Calculated properties

We ran mBJ on ordered Cd$_{0.5}$Zn$_{0.5}$Te (Pna2$_1$, No. 33) (uniaxial [001] strain of -3.6%) and found that its harmonic average of the effective mass of holes over crystal directions is 0.324 m₀.
When SnHf$_2$S$_2$Se$_4$ (P3m1, No. 156) (at 2 GPa) is calculated with HSE06+D3, the computed minimum direct band gap is 2.012 eV and the harmonic average of the effective mass of holes over crystal directions is 0.280 m₀.
We ran SevenNet-l3i5 (machine-learned potential) on SnBa$_2$TeS$_6$ (Pmn2$_1$, No. 31) and found that its heat of formation is -0.96 eV/atom.
When AuAg$_3$La$_4$ (P4/mmm, No. 123) (at 4 GPa) is calculated with HSE06 hybrid DFT, the computed VBM–CBM gap is 0.00 eV.
We ran DSH on Au$_2$N$_2$C$_2$SO (Pm, No. 6) and found that its computed minimum direct band gap is 3.780 eV.
When Rb2AgLaCl6 (Fm-3m) (+1.5% biaxial strain in the (110) plane, other dimensions held) is calculated with r2SCAN meta-GGA, the energy relative to the unstrained structure is 1.664 meV/atom and the average in-plane stress (tensile positive) is 0.672 GPa.
When NiCuO$_2$ (R$\bar{3}$m, No. 166) is calculated with RPA@r2SCAN, the heat of formation is -0.83 eV/atom.
We ran r2SCAN-L on In$_5$NAs$_4$ (I4/mmm, No. 139) and found that its volume is 21.5 Å³ per atom.
When Fe$_2$TaSc$_2$ (Cmmm, No. 65) is calculated with r2SCAN+rVV10, the volume is 17.0 Å³ per atom.
We ran vdW-DF2 on bismuth selenide chloride (BiSeCl) (P2$_1$/m, No. 11) and found that its heat of formation is -0.76 eV/atom.
When gadolinium orthovanadate (GdVO$_4$) (I4$_1$/amd, No. 141) (uniaxial [110] strain of +1.5%) is calculated with v2-sregTM, the highest spin moment of any atom is 6.792 μ_B.
We ran rVV10 on WSnSSe$_3$ (Pm, No. 6) and found that its heat of formation is -0.32 eV/atom.
We ran r2SCAN meta-GGA on ordered In$_{0.25}$Ga$_{0.5}$Al$_{0.25}$As (P$\bar{4}$2m, No. 111) and found that its Debye temperature derived from elastic moduli is 324.8 K.
We ran PBE0 on AlYO$_2$S (P4mm, No. 99) (-3.6% biaxial strain parallel to (001), zero out-of-plane strain) and found that its computed minimum direct band gap is 5.608 eV and its median optical transition energy is 10.33 eV.
When C$_4$H$_3$Cl$_2$NS (P2$_1$/c, No. 14) (at 1.5 GPa) is calculated with PET-OMAD-S+D3(BJ) (machine-learned potential), the lowest q = 0 optical phonon frequency ν$_{opt}$ (minus sign if imaginary) is 13.11 cm^-1.
When Mg$_2$HgS$_2$Te (P3m1, No. 156) (uniaxial [0001] strain of +0.5%) is calculated with HSE06 hybrid DFT, the computed VBM–CBM gap is 0.37 eV.
We ran rev-vdW-DF2 on GaAlHf$_6$P (P$\bar{6}$, No. 174) and found that its D(E) averaged from about 0.2 eV below to about 0.2 eV above E$_F$ is 0.600 states/eV per atom.
When C49 zirconium disilicide (under biaxial strain of -1% in the (010) plane) is calculated with r2SCAN meta-GGA, the volume is 16.5 Å³ per atom. When unstrained ZrSi2 (Cmcm) is measured, the volume is 16.71 Å³/atom (diffraction).
When PdNiK$_4$S$_4$ (C2/m, No. 12) is calculated with GW (G0W0@r2SCAN), the computed minimum direct band gap is 2.231 eV.
We ran rev-vdW-DF2 on SrBaSbI (R3m, No. 160) and found that its modulus of rigidity (Hill average) is 14.13 GPa, its aggregate Young's modulus Y (VRH) is 35.33 GPa, its elastic constant C$_{11}$ is 45.39 GPa, its elastic constant C$_{12}$ is 14.06 GPa and its elastic constant C$_{13}$ is 15.75 GPa.
When ordered Mg$_{0.2}$Hg$_{0.8}$S$_{0.6}$Se$_{0.4}$ (R3m, No. 160) is calculated with HSE12, the computed VBM–CBM gap is 0.54 eV.
We ran r2SCAN meta-GGA on ordered SnZnSe$_{0.5}$Te$_{1.5}$ (P3m1, No. 156) and found that its volume is 34.9 Å³ per atom.
We ran HSE06 hybrid DFT on GaZr$_5$HfSb$_2$ (Amm2, No. 38) (under biaxial strain of -2% in the (001) plane) and found that its computed VBM–CBM gap is 0.00 eV.
When Si$_2$CN$_4$ (Aea2, No. 41) (uniaxial [010] strain of +0.5%) is calculated with WC (remark: doubtful), the harmonic average of the effective mass of holes over crystal directions is 2.232 m₀.